| compound | space group | system | method | remark | result | experimental value |
|---|---|---|---|---|---|---|
| Ho2MnOs3 | R-3m | - | DFT-r2SCAN | 4f moments left out | maximum local magnetic moment 3.40 μ_B; μ0M 0.34 T; abs(P(EF)) 46 %; energy of the lowest non-ferromagnetic order relative to the ferromagnetic state 68 meV per magnetic atom | - |
| CuMgS3 | C2/c | gap: own, wavelength: 365, period: 100, width: 30, height: 150 | r2SCAN, with independent particles | - | 365 nm refractive index (RI) of the film 2.57; imaginary part of the film's refractive index at 365 nm 0.82 | - |
| HfAg3 | Pmmn | - | DFT-r2SCAN | - | shear modulus 41 GPa; E 112 GPa | - |
| Ca4GeO6 | R-3c | - | G0W0 from r2SCAN (with r2SCAN's spin-orbit coupling added) | - | computed minimum direct band gap (G0W0+SOC) 6.24 eV; computed difference between the direct and fundamental band gaps (G0W0+SOC) 0.19 eV | - |
| (0001)-oriented Sc2Rh3Zn surface | P-3m1 | - | DFT-r2SCAN | - | surface energy 2.11 J m⁻² | - |
| C15 TiCr2 | - | - | DFT-r2SCAN | - | volume per atom 13.2 Å³/atom | TiCr2 (P63/mmc): volume 14.05 Å³/atom (diffraction) |
| Cu3PSe3S | Cm | - | DFT-r2SCAN | - | E_f -0.24 eV atom⁻¹ | - |
| (11-20)-oriented ZnBe3Se4 surface | R3m | - | DFT-r2SCAN | - | ionization energy 6.05 eV | - |
| (01-15)-oriented Hf2CuAl3 surface | R-3m | - | r2SCAN+rVV10 | - | WF 4.10 eV | - |
| HfBr2 | R3m | - | HSE06+D3 | - | volume per atom 22.9 Å³/atom | - |
| delafossite CuScO2 | R-3m | - | DFT-r2SCAN | - | highest directional κL at 300 K (r2SCAN) 28.85 W/mK | - |
| Lu4MgGe4 | Pnma | - | DFT-r2SCAN | - | shear modulus 45 GPa; E 115 GPa | - |
| HgZn3Te4 | Pmn21 | - | a fit to the RPA's screening (on r2SCAN's bands) | - | inverse screening length μ 1.16 Å⁻¹ | - |
| AgCuCdGeSe4 | I-4 | - | DFT-r2SCAN | - | highest principal lattice thermal conductivity (LTC) at 300 K from an r2SCAN phonon BTE calculation 1.31 W/mK | - |
| Sc3AuO | Imma | temperature: 300 | Boltzmann equation in r2SCAN | without scattering by electrons; metallic, and in good metals electrons carry most of the heat; the lattice part leaves out scattering by electrons, so may be too high | isotropic average of the lattice thermal conductivity at 300 K at the r2SCAN level 5.31 W/mK; r2SCAN BTE phonon thermal conductivity κph in the direction of poorest heat conduction at 300 K 4.81 W/mK; ratio of maximum to minimum directional lattice thermal conductivity at 300 K from the Boltzmann transport equation with the r2SCAN functional 1.17 | - |
| (001)-oriented SrAg2In3 surface | C2/m | - | DFT-r2SCAN | - | surface energy 0.75 J m⁻² | - |
| ZrTi2Fe9 | R-3m | - | DFT-r2SCAN | - | bulk modulus B0 155 GPa | - |
| Rh2Zn3 | P4/m | - | r2SCAN with the coupling to phonons | - | electronic heat capacity coefficient calculated with r2SCAN, after any correction for spin-orbit interaction 2.69 mJ/(mol K²) | - |
| brownmillerite Ba2In2O5 | - | - | r2SCAN's bands fitted to HSE06's (with spin-orbit coupling) | - | energy gap Eg of the band structure used, at the HSE06+SOC level 2.19 eV | - |
| Mg2Co3AlS8 | R-3m | - | DFT-r2SCAN | - | shear modulus 45 GPa; E 118 GPa | - |
| Ba3Ga4O9 | P-1 | - | r2SCAN0 | without LO-TO splitting | top zone-centre optical mode 789 1/cm | - |
| fluorite-type SrCl2 | - | - | rev-vdW-DF2 | - | D_calc 3.12 g/cm^3; E_compound − E_competing phases 6 meV atom⁻¹ | density 3.052 g/cm³ (fluorite, 300 K, X-ray) |
| ScInTe3 | Cmc21 | - | DFT-r2SCAN | - | electronic part of the relative permittivity at the r²SCAN level 9.04 | - |
| RhCu2Ga7 | P4/mnc | (001) surface | DFT-r2SCAN | - | surface energy 0.94 J m⁻² | - |
| (011)-oriented NaTl surface | Cmcm | - | r2SCAN+rVV10 | - | surface energy 0.41 J m⁻² | - |
| Pr4N3 | R-3m | - | DFT-PBEsol | - | bulk modulus B0 84 GPa | - |
| SrPd5 | P6/mmm | - | vdW-DF-cx | - | net spin moment 0.00 μ_B/atom | - |
| Cu2SiS3 | Cmc21 | - | DFT-r2SCAN | - | highest principal lattice thermal conductivity (LTC) at 300 K from an r2SCAN phonon BTE calculation 5.88 W/mK | - |
| ScTaN2 | P63/mmc | - | HSE06 with spin-orbit coupling | - | HSE06 band gap including spin–orbit coupling 0.16 eV; signed inversion gap at the HSE06 level (positive if normal, negative if inverted) 0.18 eV | - |
| (01-12)-oriented Mn3Ge2 surface | R-3m | - | DFT-r2SCAN | - | WF 4.30 eV | - |
| TaCo4Ga3 | I4/mmm | - | DFT-r2SCAN | - | D_calc 10.56 g/cm^3; E_compound − E_competing phases 15 meV atom⁻¹; E_coh 4.69 eV atom⁻¹; electronic DOS g(EF) 0.27 per eV per atom | - |
| ordered Mg0.5Zn0.5S | P-4m2 | - | Boltzmann equation in r2SCAN+rVV10 | - | relative coherence contribution to the lattice thermal conductivity at 300 K (BTE, r2SCAN) 0.54 %; ratio of maximum to minimum directional lattice thermal conductivity at 300 K from the Boltzmann transport equation with the r2SCAN functional 1.24; r2SCAN BTE phonon thermal conductivity κph in the direction of poorest heat conduction at 300 K 15.45 W/mK; mean fractional phonon linewidth at T = 300 K from r²SCAN Boltzmann transport calculations 1.01 %; average lattice thermal conductivity at 300 K (r2SCAN+rVV10) 17.9 W/mK | - |